DFT results

Compound; Symmetry; Method; Bulk modulus [GPa]; observed
ScSbSe3; No. 160; PBE+D3(BJ); 40; -
B2 NiAl; Pm-3m; PBE; 159; bulk modulus 158 GPa
L12 Au3Ni; No. 221; PBE; 158; -
AgCd2AlTe4; No. 38; MACE-MPA-0 (machine-learned potential); 35; -